| compound | space group | system | experiment | functional | remark | result |
|---|---|---|---|---|---|---|
| HfZr4TiN6 | Pm, monoclinic | C replacing N (next to 2 Ti and 4 Zr), 1 of 12 replaced | - | r2SCAN meta-GGA | - | DOS within ~0.4 eV of EF 0.327 states/eV per atom |
| ordered GaP0.6As0.4(100) slab | Imm2, orthorhombic | 7.8 Å thick | bulk GaP0.6As0.4 (alloy, F-43m): band gap 2.1 eV (300 K) | HISS | - | calculated band gap 2.09 eV |
| Se4TeO | C2, monoclinic | - | - | HSE06 hybrid DFT | - | reflectance R at λ = 589 nm 42.12 %; optical extinction coefficient at a wavelength of 589 nm 0.601; refractive index n (λ = 193 nm) 1.271; optical extinction coefficient at a wavelength of 193 nm 1.410 |
| NiCuAl2 | Fm-3m, cubic | - | - | WC | - | DOS within ~0.4 eV of EF 0.241 states/eV per atom |
| Ag2HgSnSe2Te2 | C2, monoclinic | Cd replacing Ag, 1 of 8 replaced | - | DFT (PBEsol) | - | ΔE_sub -0.49 eV |
| Ag3SiTe4(010) slab | Pmn21, orthorhombic | 7.6 Å thick | - | DFT-LDA | doubtful: it includes the strain energy of another functional's geometry | γ_surf 0.27 J m-2 |
| ordered ZnSe0.2Te0.8(100) slab | I-4m2, tetragonal | 8.5 Å thick | - | HSE06 hybrid DFT | - | calculated band gap 2.49 eV |
| HfCoSi | I4/mmm, tetragonal | - | - | DFT (PBEsol) | - | lowest Γ-point phonon frequency excluding acoustic modes (imaginary reported as negative) 108.9 cm^-1 |
| Ti3Ta4SiC4 | P3m1, trigonal | Nb replacing Ta (site 1 of 4), 1 of 16 replaced | - | HSE06 hybrid DFT | - | DOS within ~0.4 eV of EF 0.380 states/eV per atom |
| Ca3YAl8 | P3m1, trigonal | neutral antisite Al on the Ca sublattice (next to 12 Al, 1 Ca and 3 Y), relative to the pure elements, supercell of 36 atoms | - | HSE06 hybrid DFT | doubtful: it includes the strain energy of another functional's geometry | formation energy E_f 1.35 eV |
| Ti4Al5 | I4/mmm | (110) surface, 6.1 Å film | - | r2SCAN meta-GGA | - | DOS within ~0.2 eV of EF 1.126 states/eV per atom |
| Sc4NbCo5(101) slab | P4/mmm, tetragonal | 12.1 Å thick | - | HSE06 hybrid DFT | - | calculated band gap 0.00 eV |